Computed values

formula; space group; system; method; remark; result; lab value
EuGe2P2; P42mc; -; PBE+U; -; average volume per atom 24 A^3/atom; -
Ba2TaSnO6; P4/mmm, tetragonal; (001) plane strained biaxially by +3.6%, remaining dimensions unchanged; DFT-PBEsol; doubtful; E_strain 39.23 meV/atom; -
MgZnO2; Pmn2_1, orthorhombic; -; WC; -; average volume per atom 12 A^3/atom; -
V3Sb2Se3; P-62m; -; DFT-PBEsol; -; average volume per atom 19 A^3/atom; -
Sc6InB2Sb; P4/mmm, tetragonal; -; PET-OMAD-S (machine-learned potential); without LO-TO splitting; highest Γ-point phonon frequency 536 1/cm; -
Heusler VMn2Al; Fm-3m, cubic; -; DFT-PBEsol; doubtful; lowest optical phonon frequency at Γ (imaginary shown as negative) 256.5 1/cm; -
antifluorite lithium telluride; -; pressurized to 1 GPa; DFT-r2SCAN; -; average volume per atom 22 A^3/atom; Li2Te (Fm-3m) at ambient pressure: volume 22.93 Å³/atom (diffraction)
Cs2PbSnI6; P4/mmm, tetragonal; -; MACE-MPA-0 (machine-learned potential); without LO-TO splitting; highest Γ-point phonon frequency 124 1/cm; -
Sc2GaAlO6; R3, rhombohedral; -; DFT-PBE; -; average volume per atom 11 A^3/atom; -
WMoTa2S8; P3m1, trigonal; pressurized to 3 GPa; PBE+D3(BJ); -; change in cell volume -4.680 %; -
Pb3ZrSn2O9; Cmm2; -; MACE-MPA-0 (machine-learned potential); -; heat of formation -1.9 eV atom⁻¹; -
La2CdGa; Amm2; -; RPBE; -; "mean density of states in a window of roughly ±0.2 eV centred on E_F 1.120 states/eV per atom; Fermi-surface average of v_F 2.300 10⁵ m/s"; -
HfZrNb2O8; C222, orthorhombic; -; SevenNet-0 (machine-learned potential); -; heat of formation -2.9 eV atom⁻¹; -
matlockite-type CaFCl; -; biaxial ε_∥ = +2.4%, (100) plane; AM05; doubtful; harmonic average of the effective mass of holes over crystal directions 1.504 m₀; -
In3Ag5O4; C2/m, monoclinic; -; DFT-PBEsol; -; "density 7.104 g/cm³; mean NN distance 2.126 angstrom; unit cell dimension a 10.66 angstrom; length of lattice vector b 6.157 angstrom; c-axis lattice parameter 8.090 angstrom; interaxial angle β in the conventional cell 123.5 °"; -
InAlAsSb; Pmm2; -; SCAN; -; average volume per atom 28 A^3/atom; -
HfTiSi2; P2_1/m, monoclinic; -; DFT-PBE; -; density of states at the Fermi level 0.242 states/eV per atom; -
MgCd2ZnO4; P3m1, trigonal; -; SevenNet-l3i5 (machine-learned potential); -; heat of formation -1.5 eV atom⁻¹; -
InBNSb; Cm, monoclinic; pressurized to 1 GPa; DFT (LDA); -; average volume per atom 17 A^3/atom; -
Mn3Ir; P63/mmc; -2.25% uniaxial strain along [1-100], other dimensions held; optB88-vdW; -; mean density of states in a window of roughly ±0.2 eV centred on E_F 1.082 states/eV per atom; -
ZrO2 (zirconia); Pbcn, orthorhombic; -; DFT-PBEsol; -; computed bandgap energy 4.2 eV; ZrO2 (P21/c): band gap 5.5 eV
TiBrCl; F-43m, cubic; -; DFT-PBE; -; average volume per atom 23 A^3/atom; -
hcp cadmium; P6_3/mmc, hexagonal; +2.25% uniaxial deformation along [11-20]; DFT-PBE; -; average volume per atom 23 A^3/atom; unstrained Cd (P63/mmc): volume 21.59 Å³/atom (diffraction)
HfPtS4; P2/m, monoclinic; biaxial ε_∥ = +0.8%, (001) plane; PBE+D3(BJ); -; "harmonic average of the effective mass of holes over crystal directions 0.583 m₀; E_strain 0.863 meV/atom; mean biaxial stress (tension positive) 0.861 GPa"; -
FeNi5; P-3m1, trigonal; pressurized to 4 GPa; PET-OMat-S (machine-learned potential); -; average volume per atom 10 A^3/atom; -
TaNiSi2; I4/mmm, tetragonal; pressurized to 7.5 GPa; DFT (LDA); -; "mean density of states in a window of roughly ±0.2 eV centred on E_F 0.715 states/eV per atom; Fermi-surface average of v_F 3.108 10⁵ m/s"; -
SrCaC2O6; Pmc2_1, orthorhombic; -; DFT (LDA); -; conduction-band effective mass 1.09 m₀; -
CeLaTe6; -; two-dimensional (2D) nanosheet, in-plane strain: -0.5%, biaxial; DFT-r2SCAN; doubtful; "mean density of states in a window of roughly ±0.2 eV centred on E_F 0.325 states/eV per atom; spin polarization around the Fermi energy 44.15 %; largest single-site spin moment (m_max) 0.873 Bohr magnetons"; -
GaIn6P7; R3m; -0.8% biaxial strain in the (0001) plane; DFT-r2SCAN; -; harmonic average of the effective mass of holes over crystal directions 0.193 m₀; -
MnPdPt2Ni4; Pmm2, orthorhombic; -; DFT-PBE; -; net magnetization 0.9 μB per atom; -
Pd2SeTe; P-6m2; -; PBE+SOC; -; mean density of states in a window of roughly ±0.2 eV centred on E_F 0.553 states/eV per atom; -
tetragonal calcium titanate; -; -3% uniaxial deformation along [110]; DFT-PBE; -; average volume per atom 11 A^3/atom; unstrained CaTiO3 (I4/mcm): volume 11.76 Å³/atom (298 K, diffraction)